Task: estimate the DFT-PBE result for iron sesquisulfide [No. 167] (-0.8% (0001) biaxial strain) (remark: doubtful).
Answer: density of states N(E) averaged over approximately E_F ± 0.2 eV 0.460 states/eV per atom

In experiments on KNbO3 (Amm2), a = 4.007 Å (perovskite, on the paper's own axes) and the density is 4.62 g/cm³ (distorted perovskite).
Task: estimate the DFT-PBEsol result for KNbO3 [Amm2].
Answer: unit-cell parameter a 3.962 angstrom, unit-cell edge length b 5.679 angstrom, cell parameter along the c axis 5.696 angstrom, calculated density 4.665 g cm⁻³, mean nearest-neighbour (NN) spacing 2.077 angstrom and smallest first-neighbour distance of oxygen 1.886 angstrom

Task: estimate the vdW-DF-C09 result for the hafnium zirconium nitride HfZrN2 [No. 187] (+3.6% [0001] uniaxial strain).
Answer: V/N 12.0 Å3/atom

In the lab, SrRuO3 (Pnma) shows a volume of 12.08 Å³/atom (diffraction).
Q: What does DFT-PBEsol give for cubic SrRuO3 [Pm-3m]?
A: The V/N is 12.0 Å3/atom.

Task: estimate the DFT-PBE result for NbW3Ge2Si6 [No. 8].
Answer: density of states N(E) averaged over approximately E_F ± 0.4 eV 0.244 states/eV per atom

In the lab, CuS (P63/mmc) shows a highest zone-centre phonon of 475 cm⁻¹ (film, Raman spectroscopy).
Task: estimate the DFT-r2SCAN result for cupric sulfide [No. 131] (remark: without LO-TO splitting).
Answer: top zone-centre optical mode 343 cm⁻¹

Measurements on MgSiO3 (bridgmanite, Pnma) find a bulk modulus of 246.4 GPa (adiabatic).
Q: What does SevenNet-0 (machine-learned potential) give for magnesium metasilicate [No. 44]?
A: The bulk elastic modulus is 160 GPa.

Task: estimate the PBE+D3(BJ) result for a freestanding sheet of diindium tritelluride.
Answer: work function Φ 5.34 eV